Compound & Space group & System & lab value & Method & Result \\
\hline
ordered Mo$_{0.5}$W$_{0.5}$S$_2$ & No. 8 & - & - & PBE+D3(BJ) & lattice constant a 12.16 Å; unit cell dimension b 3.155 Å; c-axis length 5.466 Å; mass per unit volume 6.537 g/cc; avg. NN distance r$_{NN}$ 2.401 Å; cell angle beta (conventional cell) 98.62 ° \\
silver bismuth sulfide & No. 166 & neutral V$_{S}$, 28-atom cell & undoped AgBiS2 (alloy, Fm-3m): band gap = 0.98 eV (295 K, UV-Vis-NIR absorption) & HSE06@PBE & computed width of the largest electronic gap close to E$_F$ 1.099 eV; computed electronic gap between occupied and empty levels 1.099 eV \\
LaYAl$_6$(11$\bar{2}$0) surface & No. 187 & 9.6 Å film & - & r²SCAN & DOS within ~0.2 eV of E$_F$ 0.517 states/eV per atom \\
6H-cadmium iodide & No. 164 & 2D form, 1 layer & CdI2 (P63mc): band gap = 3.2 eV (an indirect gap, at an unstated temperature, by optical absorption, on a single crystal) & HSE06+D3(BJ) & computed band-gap energy 3.44 eV \\